HfZrSnS6, sheet, -1.2% biaxial strain in its plane / r²SCAN / calculated minimum direct energy gap: 1.584 eV
SiGe in P-6m2 / GFN1-xTB (tight binding) (remark: doubtful: the gap is so narrow that the bands may be crossed or inverted) / calculated minimum direct energy gap: 0.434 eV
polar orthorhombic hafnium oxide in Pca2_1, No. 29, uniaxial strain ∥ [100]: +1%, transverse dimensions constant / HSE06@PBE / calculated minimum direct energy gap: 6.512 eV; vs observed: unstrained HfO2 (phase not stated): smallest direct gap = 5.9 eV
scandium indium nitride (Sc5InN6) in C2/m, No. 12, biaxial ε∥ = +0.8%, (001) plane / PBE / calculated minimum direct energy gap: 0.947 eV
ordered Sc0.75In0.25N in Pm-3m, No. 221, 20 GPa / r²SCAN / calculated minimum direct energy gap: 1.037 eV
ordered Mg0.5Zn0.5O in P3m1, No. 156, biaxial ε∥ = +1%, (0001) plane / optB88-vdW / calculated minimum direct energy gap: 1.884 eV; vs observed: Mg0.5Zn0.5O (alloy, P63mc): band gap = 4.5 eV (film)
Al2Ga5P2As5 in R3m, No. 160 / r²SCAN / calculated minimum direct energy gap: 1.094 eV
cinnabar mercury telluride, biaxial ε∥ = +2%, (0001) plane / HSE06@PBE / calculated minimum direct energy gap: 1.385 eV; vs observed: unstrained HgTe (zincblende, F-43m): band gap = 0.0 eV (298 K, zero-gap, direct)
ordered Sn0.25Si0.75 in R3m, No. 160, +1.5% [11-20] uniaxial strain / AM05 (remark: doubtful: the gap is so narrow that the bands may be crossed or inverted) / calculated minimum direct energy gap: 0.204 eV
sodium lanthanum hafnium oxide (NaLaHf2O6) in Amm2, No. 38, 2 GPa / PBE / calculated minimum direct energy gap: 3.974 eV
LiNaI6O16 in P-4, No. 81 / LDA / calculated minimum direct energy gap: 3.023 eV
Zr2GeSiO8 in Cmm2 / PBEsol / calculated minimum direct energy gap: 2.540 eV
lithium thallium indium fluoride (LiTl2InF6) in Fm-3m, No. 225, -1% [001] uniaxial strain / PBE / calculated minimum direct energy gap: 4.037 eV
BiSb3Pb4O14 in R-3m, No. 166, using the BiSb3Sn4O14 cell parameters / mBJ / calculated minimum direct energy gap: 1.919 eV
hafnium tin oxide (Hf3SnO8) in Pmm2, No. 25 / HSE06@PBE / calculated minimum direct energy gap: 4.512 eV
ordered Hf0.5Zr0.5O2 in I4_1/a, No. 88 / PBE / calculated minimum direct energy gap: 4.358 eV
hydrophilite (calcium chloride) / PBEsol / calculated minimum direct energy gap: 5.264 eV; vs observed: band gap = 10.5 eV (single crystal, XPS and quantum yield)
gallium aluminum arsenide (Ga2AlAs3) in Imm2, No. 44, uniaxial strain ∥ [010]: +1.6%, transverse dimensions constant / HSE06@PBE / calculated minimum direct energy gap: 1.460 eV
barium zirconium titanium oxide (Ba2ZrTiO6) in Amm2, No. 38 / vdW-DF-C09 / calculated minimum direct energy gap: 3.018 eV
sodium hafnium chloride (Na2Hf3Cl8) in R3m, No. 160 / PBE0@PBE / calculated minimum direct energy gap: 1.742 eV
ZrSi2O6 in C222, No. 21, biaxial ε∥ = +3.6%, (001) plane / r²SCAN / calculated minimum direct energy gap: 5.670 eV
yttrium scandium indium nitride (YSc2InN4) in I-4m2, No. 119, biaxial ε∥ = +1.5%, (001) plane / r²SCAN / calculated minimum direct energy gap: 1.159 eV
K2TaNbO6 in Pm / rVV10 / calculated minimum direct energy gap: 2.231 eV
ordered W0.75Mo0.25O3 in P4/mmm, No. 123, biaxial ε∥ = +2%, (110) plane / LDA (remark: doubtful: the gap is so narrow that the bands may be crossed or inverted) / calculated minimum direct energy gap: 0.219 eV
cesium tetrabromopalladate(II) (Cs2PdBr4) in P4/mmm, No. 123 / HSE06@PBE / calculated minimum direct energy gap: 2.869 eV
lead(II) oxide (PbO), sheet, biaxially strained in plane by +3% / r2SCAN+rVV10+SOC / calculated minimum direct energy gap: 2.742 eV
ZrCs4GeCl12 in R-3m, No. 166 / HSE06 / calculated minimum direct energy gap: 3.967 eV
Zr3SiO8 in P2/m / HSE06@PBE / calculated minimum direct energy gap: 4.650 eV
TiHfSrBaO6 in F-43m, No. 216, 5 GPa / PBE / calculated minimum direct energy gap: 2.548 eV
half-Heusler ScPtSb in F-43m / PBEsol / calculated minimum direct energy gap: 0.943 eV
TiSi3C4 in P3m1, No. 156 / PBEsol / calculated minimum direct energy gap: 1.065 eV
3R-molybdenum disulfide / LDA / calculated minimum direct energy gap: 1.768 eV